{"compound": "Hf2ZrSe3Te3", "space_group": "P3m1", "system": "-1% biaxial strain in the (0001) plane", "method": "LDA+SOC", "DOS near EF (about ±0.2 eV) [states/eV per atom]": 0.286}
{"compound": "ScY2Zn8In", "space_group": "Pmm2", "method": "PBE", "heat of formation [eV atom⁻¹]": -0.31}
{"compound": "AlB5N3As3", "space_group": "Cm", "method": "GFN1-xTB (tight binding)", "frequency of the lowest Γ-point optical mode (negative values denote imaginary frequencies) [cm-1]": 162.0}
{"compound": "In4S3Se3", "space_group": "R32", "system": "-1.2% isotropic strain within the (10-10) plane", "method": "r2SCANh", "calculated lowest direct band-gap energy E_dir [eV]": 0.578}
{"compound": "Na2Cu2TeO6", "space_group": "C2/m", "method": "PBEsol", "volume per atom [Å³ per atom]": 12.4, "experimental value": "volume 12.23 Å³/atom (200 K, diffraction)"}
{"compound": "Li6TeO6", "space_group": "R-3", "method": "HSE06@PBE", "calculated band gap [eV]": 4.92}
{"compound": "Sn2Si3Ge5", "space_group": "I-4m2", "method": "vdW-DF", "volume per atom [Å³ per atom]": 26.7}
{"compound": "YCl3", "system": "freestanding sheet", "method": "PBE0@PBE", "electron affinity (EA) [eV]": 2.22}